First-principles data

According to r2SCAN+D3(BJ), C8H7Cl4N2O2 [P21/m] has a lowest zone-center optical phonon frequency (negative if imaginary) of 29.64 1/cm. According to r2SCAN, Ca2Nb2SnGe [Cmcm] (-1% uniaxial strain along [010]) has a lattice parameter a of 5.845 Å, a cell parameter along the b axis of 16.44 Å, a c-axis length of 5.841 Å, a theoretical density of 5.411 g/cm^3, a nearest-neighbor distance averaged over all atoms of 2.901 Å and a minimum first-shell coordination distance d_min of Sn of 2.925 Å. Measurements on unstrained Mg4Ta2O9 (P-3c1) find a volume of 10.82 Å³/atom (diffraction). At the r2SCAN level, corundum-type Mg4Ta2O9 [P-3c1] (-1.5% biaxial strain in the (0001) plane) shows an average volume per atom of 11 A^3/atom. At the r2SCAN+D3(BJ) level, C6H5NO2 [P-1] (at 2 GPa) (remark: doubtful: two programs disagree under rVV10) shows a calculated lowest direct bandgap of 3.365 eV. According to MACE-MPA-0 (machine-learned potential), KAuS2O8 [P-1] has a formation energy of -1.4 eV atom⁻¹. At the PBEsol level, Ca2GaO3Br [P4/nmm] (at 9 GPa) shows a reciprocal of the direction-averaged inverse hole effective mass of 1.333 m₀. According to MACE-MPA-0 (machine-learned potential), Lu2PBi [P4/nmm] has an average volume per atom of 28 A^3/atom. According to vdW-DF2, ScHf2Fe9 [R-3m] (-3% uniaxial strain along [0001]) has a magnetization M of 0.9 μB per atom. According to MGGAC, Na2ZnBr4 [Cmmm] (remark: doubtful) has a reciprocal of the direction-averaged inverse hole effective mass of 1.357 m₀. According to mTASK, CHN5O3 [Cc] (-2.4% uniaxial strain along [001]) (remark: doubtful) has a reciprocal of the direction-averaged inverse hole effective mass of 4.979 m₀. According to PBEsol+DMFT, Fe5Tl [P4/mmm] has a largest local d moment surviving at long times in the paramagnet of 1.994 μ_B and a largest unscreened (instantaneous) d-shell local moment of 2.444 μ_B. At the PBEsol level, Ru3Pd3Al5Sn [Cmm2] (on the lattice of Ru3Pd3Al5Ga) shows a density of states within about 0.4 eV of the Fermi energy of 0.247 states/eV per atom.